First-principles data

[GFN1-xTB (tight binding)] NbW2MoSe8 [Pmm2], +1.5% biaxial strain in the (010) plane: energy relative to the unstrained cell = 4.425 meV/atom, mean in-plane stress, positive in tension = 2.335 GPa
[RPBE] ZrVC2 [C2/m], +0.8% uniaxial strain along [100]: density of states within about 0.2 eV of the Fermi level = 0.457 states/eV per atom
[PBE] RuCo2Ni2Si10 [R-3m], +1% biaxial strain in the (0001) plane: density of states within about 0.4 eV of the Fermi level = 0.289 states/eV per atom, energy relative to the unstrained cell = 2.713 meV/atom, mean in-plane stress, positive in tension = 3.026 GPa
[PBEsol] vacancy-ordered double perovskite Rb2SeBr6 [Fm-3m]: Poisson's ratio (Hill average) = 0.277, longitudinal speed of sound in a polycrystal = 2.353 km/s, transverse speed of sound in a polycrystal = 1.307 km/s, elastic Debye temperature = 136.7 K
[MACE-MPA-0 (machine-learned potential)] NbAlN [P31m] (remark: without LO-TO splitting): highest zone-center phonon frequency = 508 cm-1
[PBE+U] EuCu3Si7 [R-3c]: volume = 16 Å³/atom
[PBEsol] TaNbP2 [Pmm2], -1% uniaxial strain along [100]: density of states within about 0.2 eV of the Fermi level = 0.171 states/eV per atom, energy relative to the unstrained cell = 1.153 meV/atom, uniaxial stress, positive in tension = -2.269 GPa
[GFN1-xTB (tight binding)] Al2PAs [R3m], +1% biaxial strain in the (0001) plane: volume = 22 Å³/atom
[r²SCAN0] BiSbSeTe2 [Cm]: calculated smallest direct gap = 1.175 eV
[r²SCAN+rVV10] Pt2GeNi [Pmn21] (remark: doubtful: it includes the strain energy of another functional's geometry): formation energy = -0.2 eV/atom
[LDA] TiTaCo6 [P4/mmm], +3.6% uniaxial strain along [100]: density of states within about 0.2 eV of the Fermi level = 1.119 states/eV per atom, energy relative to the unstrained cell = 10.29 meV/atom, uniaxial stress, positive in tension = 8.687 GPa
[PET-OMat-S (machine-learned potential)] MnFeIrNi5 [Pmm2]: shear modulus (Hill average) = 95.40 GPa, Young's modulus (Hill average) = 241.8 GPa, Poisson's ratio (Hill average) = 0.267, longitudinal speed of sound in a polycrystal = 5.318 km/s, transverse speed of sound in a polycrystal = 2.998 km/s, elastic Debye temperature = 437.8 K
[PBE+D3(BJ)] Zr2S3Se [P3m1], on the lattice of Sn2S3Se: calculated band gap = 0.6 eV
[r2SCAN] Cu6FeO4 [P42/nmc]: largest spin moment on one atom = 3.580 μB
[MACE-MPA-0 (machine-learned potential)] NbP [I41md]: lowest optical phonon at the zone centre (negative if imaginary) = 138.7 cm⁻¹
[MACE-MPA-0 (machine-learned potential)] LaB6 [Pm-3m]: longitudinal speed of sound in a polycrystal = 8.569 km/s, transverse speed of sound in a polycrystal = 4.738 km/s, elastic Debye temperature = 719.9 K; vs measured: Debye temperature 468 K (from resistivity below 300 K, all phonon modes considered)
[PBE] Ti2S3Se, two-dimensional crystal: ionization energy = 6.2 eV
[PBE] Ba2AgSb [Fm-3m] (remark: without LO-TO splitting): highest zone-center phonon frequency = 87 cm-1
[PBE] PbCd3Se2Te2 [Pm]: formation energy = -0.5 eV/atom
[PBEsol] GeO2 [Fm-3m]: volume = 9 Å³/atom; vs measured: GeO2 (P42/mnm): volume 9.22 Å³/atom (diffraction)
[PW91] Sr3CdFe2O6 [C2/m], -0.8% biaxial strain in the (100) plane: density of states within about 0.4 eV of the Fermi level = 0.300 states/eV per atom, spin polarisation near the Fermi level = -54.38 %, largest spin moment on one atom = 3.067 μB, energy relative to the unstrained cell = 1.365 meV/atom, mean in-plane stress, positive in tension = -1.864 GPa
[PBEsol] SnPtS3Se, sheet, +6% uniaxial strain along a shortest lattice vector (remark: doubtful): electron affinity = 5.1 eV
[PBEsol] ilmenite-type MgSnO3 [R-3], R-3 order with 25% unlike pairs: lattice constant a = 5.279 Å, lattice constant c = 14.10 Å, density = 5.591 g/cm³, mean distance to the nearest neighbour = 2.045 Å; vs measured: MgSnO3 (ilmenite, R-3): a = 5.25, c = 14.09 Å (X-ray diffraction)
[PBEsol] Hg2SnS3 [P-3m1]: volume = 21 Å³/atom